zirconium tantalum niobium nitride (ZrTa3Nb4N8) (P3m1, trigonal) (+1% biaxial strain parallel to (0001)) was studied in PET-MAD-S 1.6 (machine-learned potential), where its average volume per atom equals 11.0 Å³ per atom.
Within MACE-MPA-0 (machine-learned potential), Ga6P5As (P3m1, trigonal) is found to have an average volume per atom of 21.3 Å³ per atom.
Within rev-vdW-DF2, Sn2SSe (Pmn2_1, orthorhombic) is found to have an average volume per atom of 25.9 Å³ per atom.
Ba2Au3Sb3O8 (R32, rhombohedral) (at a pressure of 5 GPa) was studied in MACE-MPA-0 (machine-learned potential), where its average volume per atom equals 16.1 Å³ per atom.
Within rSCAN, cesium thallium trichloride (Fm-3m, cubic) (uniaxial strain ∥ [110]: -1%) is found to have an average volume per atom of 34.6 Å³ per atom.
Within optB88-vdW, HfSSe (P2_1/m, monoclinic) is found to have an average volume per atom of 24.2 Å³ per atom.
GeSi2O6 (C222, orthorhombic) (uniaxial strain ∥ [100]: +1%) was studied in optB88-vdW, where its average volume per atom equals 14.7 Å³ per atom.
CoZn (P-6m2) was studied in revPBE, where its average volume per atom equals 12.4 Å³ per atom.
silica (I4_1/amd, tetragonal) was studied in r2SCAN+D4, where its average volume per atom equals 8.5 Å³ per atom. In the lab, SiO2 (P3221) shows a volume of 13.03 Å³/atom (diffraction).
Within PET-OMat-S (machine-learned potential), intermetallic PrAuPb (P6_3/mmc, hexagonal) is found to have an average volume per atom of 26.9 Å³ per atom.
In4SbAs3 (P-43m, cubic) was studied in PBEsol, where its average volume per atom equals 29.8 Å³ per atom.
Ca2SeSO6 (Pmn2_1, orthorhombic) (+1.2% biaxial strain parallel to (001)) was studied in PBE, where its average volume per atom equals 14.8 Å³ per atom.